Task: estimate the HSE result for thortveitite-type manganese pyrophosphate (geometry: r2SCAN-rVV10) (remark: on the structure from r²SCAN+rVV10, of the electrons alone, at long wavelengths).
Answer: refraction index 1.71 and Δn 0.0273
In the lab, it shows a refractive index of 1.695 (at 589 nm).

Q: What does r2SCAN0 give for smithsonite (ZnCO3) [R-3c]?
A: The formation enthalpy is -1.6 eV atom⁻¹.
Measurements on it find a formation enthalpy of -194.2 kcal/mol (298 K).

Q: What does B3LYP give for BSb [F-43m]?
A: The lattice parameter a is 5.291 Å.

Q: What does HSE06+D3 give for orthorhombic BaAg$_{2}$SnS$_{4}$ [I222, orthorhombic]?
A: The volume per atom is 24 Å^3/atom.
In the lab, BaAg2SnS4 (I222) shows a volume of 24.78 Å³/atom (diffraction).

Q: What does HSEsol give for rutile magnesium fluoride [P4$_{2}$/mnm, tetragonal] (remark: without LO-TO splitting)?
A: The highest Γ-point phonon frequency is 520 cm^-1.
As measured, it has a highest zone-centre phonon of 515 cm⁻¹ (polarized Raman scattering at room temperature).

Task: estimate the revPBE result for monoclinic LuCd$_{4}$O(BO$_{3}$)$_{3}$ [Cm, monoclinic].
Answer: formation enthalpy -1.9 eV atom⁻¹

Q: What does LAK give for tolbachite (CuCl2) [C2/m] (remark: in its own antiferromagnetic order)?
A: The net magnetic moment μ is 0.0 μ_B/atom.

Q: What does HSEsol give for orthorhombic GdScS$_{3}$ [Pnma, orthorhombic]?
A: The calculated band gap is 2.7 eV.
When it is measured, the band gap is 2.1 eV (optical band gap).

Q: What does r²SCAN give for orthorhombic molybdenum tribromide [Pmmn, orthorhombic]?
A: The Mo spin moment is 1.93 μ_B.

Q: What does r2SCAN+D4 give for tetragonal tin monoxide?
A: The volume per atom is 17 Å^3/atom.
When it is measured, the volume is 17.46 Å³/atom (diffraction).

Task: estimate the optB88-vdW result for B2 LaAg.
Answer: elastic tensor component C$_{33}$ 67.1 GPa, elastic tensor component C$_{44}$ 22.5 GPa and elastic tensor component C$_{66}$ 22.5 GPa
In experiments on it, the C44 is 20.9 GPa (270 K, elastic constant measurement).

Q: What does LAK give for C15 CaAl2 [Fd-3m]?
A: The rigidity modulus μ of the isotropic aggregate is 48.5 GPa, the effective isotropic Young modulus Y is 117 GPa, the aggregate Poisson's ratio is 0.205, the elastic tensor component C$_{11}$ is 134 GPa, the elastic tensor component C$_{12}$ is 32.1 GPa and the elastic tensor component C$_{13}$ is 32.1 GPa.
In the lab, it shows a Young's modulus of 85.5 GPa (nanoindentation) and a C11 of 97 GPa.

Q: What does rev-vdW-DF2 give for wakefieldite (yttrium orthovanadate)?
A: The volume per atom is 13 Å^3/atom.
Experimentally, it has a volume of 13.28 Å³/atom (diffraction).

Q: What does HSE give for rhombohedral potassium magnesium carbonate [R$\bar{3}$m, rhombohedral]?
A: The calculated smallest valence-to-conduction band separation at the same k-point is 6.24 eV.

Task: estimate the HSE result for orthorhombic beryllium silicon nitride [Pna2$_{1}$, orthorhombic].
Answer: calculated smallest valence-to-conduction band separation at the same k-point 6.66 eV

Q: What does vdW-DF-cx give for ferruccite (sodium tetrafluoroborate) [Cmcm, orthorhombic]?
A: The formation enthalpy is -3.0 eV atom⁻¹.
Experimentally, NaBF4 (Cmcm) has a formation enthalpy of -1844 kJ/mol (298.15 K, National Bureau of Standards critical evaluation of thermochemical measurements).